[PET-OMat-S (machine-learned potential)] Ba3N2 (barium nitride) in P-3m1, No. 164: volume per atom = 32 A^3/atom
[SG4] ZrTa5B6 (zirconium tantalum boride) in C2/m, No. 12: electronic DOS in a window of about ±0.4 eV centered on the Fermi energy = 0.209 states/eV per atom
[hybrid DFT (HSE06)] Sr2CoZnO2S2 in P3m1, No. 156: formation energy per atom = -2.0 eV per atom
[DFT-PBEsol] Hf2CN4 in P-3m1, +2% biaxial strain in the (0001) plane: volume per atom = 12 A^3/atom
[SevenNet-0 (machine-learned potential)] Na6Si2O7 in P2/c, No. 13: formation energy per atom = -2.2 eV per atom [experiment: Na6Si2O7 (phase not stated): formation enthalpy -3632 kJ/mol (298 K)]
[DFT-PBEsol] CdAsP in C2, No. 5, at a pressure of 1 GPa: electronic DOS in a window of about ±0.2 eV centered on the Fermi energy = 0.313 states/eV per atom
[DFT-PBEsol] Mg2SiSe4 in P-3m1, No. 164: K0 = 46 GPa
[HSE12s] intermetallic MnAl4 in I4/m, No. 87 (remark: doubtful): volume per atom = 16 A^3/atom
[SevenNet-l3i5 (machine-learned potential)] intermetallic Mo4Mn5CrNi2 in C2/m, No. 12: volume per atom = 12 A^3/atom
[r2SCAN+D3(BJ)] WSSe in Pm, No. 6: orientationally averaged effective hole mass (harmonic average) = 0.732 m_e
[DFT (r2SCAN)] Al3Ga3S6TeSe2 in Cm, No. 8: orientationally averaged effective hole mass (harmonic average) = 0.752 m_e
[DFT (r2SCAN)] intermetallic Ta2RuPt in Cmmm, No. 65, [001] axis strained uniaxially by -0.8%: volume per atom = 16 A^3/atom
[DFT (r2SCAN)] intermetallic Rh5Cu3 in Cmmm, No. 65, fixed Pt5Cu3 cell: electronic DOS in a window of about ±0.2 eV centered on the Fermi energy = 1.438 states/eV per atom, Hill-averaged shear modulus GH = 62.75 GPa, VRH Young's modulus = 165.9 GPa, Voigt-Reuss-Hill Poisson ratio ν_VRH = 0.322, speed of sound (longitudinal, polycrystalline) = 4.776 km/s, transverse sound velocity vt of the polycrystalline aggregate = 2.449 km/s
[hybrid DFT (HSE06)] ordered Hg0.6Zn0.4Te in R3m, No. 160: theoretical energy band gap = 0.5 eV
[DFT-PBEsol] intermetallic FeCo2Ga4 in I4/mmm, No. 139, (001) plane strained biaxially by -1.2% (remark: doubtful): c lattice constant = 5.782 Å
[rVV10] C10H10I4N2Pt in C2/m (remark: doubtful): orientationally averaged effective hole mass (harmonic average) = 1.407 m_e
[PET-OMAD-S (machine-learned potential)] ZrAl2N (zirconium aluminum nitride) in Cmmm, No. 65: minimum optical phonon frequency ω_min at the Γ point (imaginary modes negative) = 168.8 1/cm
[DFT-PBEsol] Ta6CP5 in Amm2, No. 38: electronic DOS in a window of about ±0.4 eV centered on the Fermi energy = 0.286 states/eV per atom
[TPSS] Ti6C3N2 in C2/m, No. 12 (remark: doubtful: it includes the strain energy of another functional's geometry): formation energy per atom = -1.3 eV per atom
[SevenNet-l3i5 (machine-learned potential)] RbYIn2I6 (rubidium yttrium indium iodide) in R3, No. 146 (remark: doubtful: it relaxed to a cell whose proportions differ from the given one's by over 8%): volume per atom = 56 A^3/atom
[DFT-PBEsol] Ag2MnSiSSe3 in Cm, No. 8 (remark: without LO-TO splitting): highest-frequency Γ mode without LO–TO splitting = 452 1/cm
[HSE06+D3] C6H10N2O4 in Ibam, at 2 GPa: theoretical energy band gap = 2.3 eV
[optB88-vdW] PtIn2SnO6 (platinum indium tin oxide) in R3, No. 146 (remark: doubtful: the average over energy may be far from the value at the Fermi level itself, and can even change the other way): electronic DOS in a window of about ±0.2 eV centered on the Fermi energy = 0.400 states/eV per atom
[hybrid DFT (HSE06)] Sc2MnVO6 in R3: largest on-site spin moment = 4.338 μ_B
[rev-vdW-DF2] Ag2Bi2ZrO4Se2 in I4/mmm, No. 139: formation energy per atom = -1.5 eV per atom
[BEEF-vdW] Rh5Co in P-3m1, +0.5% biaxial strain in the (0001) plane: magnetic moment per atom = 0.3 Bohr magnetons per atom
[MACE-MPA-0 (machine-learned potential)] ScCu7O12 (scandium copper oxide) in Im-3, No. 204: formation energy per atom = -0.9 eV per atom
[r2SCAN+D3(BJ)] S in P3221, +4.5% biaxial strain in the (11-20) plane, other dimensions held (remark: doubtful): me* = 0.59 m_e
[DFT (r2SCAN)] Mo2FeB2 in P4/mbm, +1.6% biaxial strain in the (110) plane: volume per atom = 11 A^3/atom [experiment: unstrained Mo2FeB2 (P4/mbm): volume 10.60 Å³/atom (diffraction)]
[vdW-DF3-opt1] intermetallic Ca2LiGa3Al4 in P-4m2, No. 115: volume per atom = 20 A^3/atom
[rev-vdW-DF2] SnCl2 (tin chloride) in Fm-3m, No. 225: theoretical energy band gap = 2.6 eV [experiment: SnCl2 (Pnma): band gap 3.9 eV (300 K, diffuse reflectance)]
[HSE06+D3(BJ)] SeS2 in Pa-3, No. 205 (remark: doubtful: it includes the strain energy of another functional's geometry): formation energy per atom = 0.5 eV per atom